First-principles data

According to r²SCANh, Mn11GaGe11O33(BO3) (P1) (remark: the magnetic order is undecided) has a largest atom-resolved magnetic moment of 4.29 μ_B, a magnetic polarization J of 0.08 T and a magnetic energy difference ΔE = E_other − E_FM (lowest-energy other order) of -17 meV per magnetic atom. At the r2SCAN level, NiPd5 (P4/mmm) shows a largest atom-resolved magnetic moment of 1.11 μ_B, a magnetic polarization J of 0.36 T, a magnitude of the spin polarization at the Fermi level of 67 % and a magnetic energy difference ΔE = E_other − E_FM (lowest-energy other order) of 28 meV per magnetic atom. At the r2SCAN level, BaPb7Zr7TcO24 (R3, rhombohedral) (remark: the magnetic order is undecided) shows a largest atom-resolved magnetic moment of 1.68 μ_B. According to r2SCAN, EuHf17(CN2)9N17F (P3m1, trigonal) (remark: the magnetic order is undecided) has a largest atom-resolved magnetic moment of 6.56 μ_B, a magnetic polarization J of 0.10 T and a magnetic energy difference ΔE = E_other − E_FM (lowest-energy other order) of 0.0 meV per magnetic atom. According to r2SCAN, Fe3Pd (P4/nmm, tetragonal) has a largest atom-resolved magnetic moment of 3.15 μ_B, a magnetic polarization J of 2.06 T, a magnitude of the spin polarization at the Fermi level of 63 % and a magnetic energy difference ΔE = E_other − E_FM (lowest-energy other order) of 4 meV per magnetic atom. At the r2SCAN level, Ca2TaO4 (Pbca, orthorhombic) (remark: the magnetic order is undecided) shows a largest atom-resolved magnetic moment of 0.29 μ_B, a magnetic polarization J of 0.00 T, a magnitude of the spin polarization at the Fermi level of 0.00 % and a magnetic energy difference ΔE = E_other − E_FM (lowest-energy other order) of -0.2 meV per magnetic atom. At the r2SCAN level, FeB (P-6m2, hexagonal) (remark: the magnetic order is undecided) shows a largest atom-resolved magnetic moment of 0.16 μ_B, a magnetic polarization J of 0.00 T, a magnitude of the spin polarization at the Fermi level of 0.00 % and a magnetic energy difference ΔE = E_other − E_FM (lowest-energy other order) of -1 meV per magnetic atom. In experiments on FeB (Pnma), the ordered moment is 1.1 μB (for Fe, 4 K, magnetisation) and the saturation moment per atom is 0.56 μB (extrapolated to 0 K). According to r2SCAN, NbV4O4 (C2/m) has a largest atom-resolved magnetic moment of 1.69 μ_B, a magnetic polarization J of 0.00 T and a magnitude of the spin polarization at the Fermi level of 0.00 %. At the r²SCAN+U level, Y4CuV3O16 (C222, orthorhombic) (remark: the magnetic order is undecided) shows a largest atom-resolved magnetic moment of 1.12 μ_B, a magnetic polarization J of 0.14 T, a magnitude of the spin polarization at the Fermi level of 100 % and a magnetic energy difference ΔE = E_other − E_FM (lowest-energy other order) of 0.0 meV per magnetic atom. According to r2SCAN, Cr5B4 (P42/mmc) (remark: the magnetic order is undecided) has a largest atom-resolved magnetic moment of 1.77 μ_B, a magnetic polarization J of 0.11 T, a magnitude of the spin polarization at the Fermi level of 15 % and a magnetic energy difference ΔE = E_other − E_FM (lowest-energy other order) of -32 meV per magnetic atom. At the r2SCAN level, FeNi2Pt3 (Cmmm) shows a largest atom-resolved magnetic moment of 3.46 μ_B, a magnetic polarization J of 0.93 T, a magnitude of the spin polarization at the Fermi level of 49 % and a magnetic energy difference ΔE = E_other − E_FM (lowest-energy other order) of 48 meV per magnetic atom. According to r2SCAN, Ba6Sb2O (I4/mcm, tetragonal) has a largest atom-resolved magnetic moment of 0.41 μ_B, a magnetic polarization J of 0.06 T and a magnitude of the spin polarization at the Fermi level of 77 %. At the r2SCAN level, Ca7RuO7 (P4/nmm) (remark: the magnetic order is undecided) shows a largest atom-resolved magnetic moment of 0.78 μ_B, a magnetic polarization J of 0.05 T, a magnitude of the spin polarization at the Fermi level of 15 % and a magnetic energy difference ΔE = E_other − E_FM (lowest-energy other order) of 0.0 meV per magnetic atom. According to r²SCAN+rVV10, Pb8Tb18MgI18 (P-3m1, trigonal) (remark: 4f moments left out; the magnetic order is undecided) has a largest atom-resolved magnetic moment of 0.10 μ_B, a magnetic polarization J of 0.01 T and a magnitude of the spin polarization at the Fermi level of 0.00 %. According to r2SCAN, Nb2S3 (Pc, monoclinic) has a largest atom-resolved magnetic moment of 0.55 μ_B, a magnetic polarization J of 0.00 T, a magnitude of the spin polarization at the Fermi level of 0.00 % and a magnetic energy difference ΔE = E_other − E_FM (lowest-energy other order) of -13 meV per magnetic atom. According to r²SCAN+U, VO2 (C2/c, monoclinic) (remark: the magnetic order is undecided) has a largest atom-resolved magnetic moment of 1.50 μ_B, a magnetic polarization J of 0.33 T and a magnetic energy difference ΔE = E_other − E_FM (lowest-energy other order) of 1 meV per magnetic atom.